Q: What does PET-MAD-S 1.6 (machine-learned potential) give for TiVSiGe (Pm)?
A: The mean atomic volume is 14.4 Å^3/atom.

Q: What does PET-OMat-S (machine-learned potential) give for Hf3ZrN4 (Cmmm) (+1% uniaxial strain along [001])?
A: The strain energy is 1.105 meV/atom and the tension-positive uniaxial stress is 2.989 GPa.

In the lab, unstrained WP2 (Cmc21) shows a band gap of 0 eV (a metal, no gap).
Task: estimate the DFT (PBE) result for monoclinic tungsten diphosphide (-1.5% (001) biaxial strain).
Answer: calculated energy gap 0.00 eV

Task: estimate the revPBE result for a nanosheet of Nb2ReMoS8.
Answer: calculated energy gap 0.00 eV

Q: What does DFT (PBE) give for Ta3Al5 (Pmmm) (-2% biaxial strain in the (001) plane)?
A: The D(E) averaged from about 0.2 eV below to about 0.2 eV above E_F is 0.461 states/eV per atom, the strain energy is 10.09 meV/atom and the mean biaxial stress (tension positive) is -5.056 GPa.

Task: estimate the PET-OMat-S (machine-learned potential) result for Sc4In2AlN7 (R3m) (under uniaxial strain of -0.75% in the [0001] direction).
Answer: mean atomic volume 11.5 Å^3/atom

Task: estimate the DFT (PBE) result for TmCr5Cd (P6_3/mmc).
Answer: mean atomic volume 15.6 Å^3/atom

Q: What does DFT (PBE) give for ScTiN2 (P4/mmm) (P4/mmm configuration, 67% heteroatomic pairs)?
A: The mean atomic volume is 10.4 Å^3/atom.